Computed values

crystal, symmetry, case, method, ε_inf, expt.
galena (PbS), Fm-3m, on the r2SCAN+rVV10 structure, r²SCAN+rVV10 with independent particles and HSE06's gap, 13.7, electronic permittivity 17.2
ceria (CeO2), Fm-3m, -, PBEsol, 7.77, "electronic permittivity 5.31 (single crystal, transmissivity and reflectivity)"
kyawthuite (BiSbO4), -, -, r²SCAN0, 4.38, -
LiNb3O8, P2_1/c, -, PBEsol, 5.68, -
columbite MgNb2O6, -, -, revPBE, 4.80, -
hambergite (Be2(BO3)(OH)), -, -, revPBE, 2.56, -
zinc-blende ZnTe, -, r2SCAN+rVV10 optimized structure, r²SCAN+rVV10 with independent particles and HSE06's gap, 7.44, electronic permittivity 7.28
orthorhombic I, Cmce, -, HSE06+D3, 8.46, -
La2Ti2O7, P2_1, -, revPBE+D3, 5.60, -
olivine-type BeAl2O4, -, -, HSE06+D3, 2.96, -
paratellurite (TeO2), -, -, LDA, 6.17, "electronic permittivity 5.38 (alpha, tetragonal paratellurite, single crystal, along c, 300 K, FT-IR reflectance)"
perovskite KZnF3, -, -, LDA, 2.46, electronic permittivity 2.34 (cubic perovskite)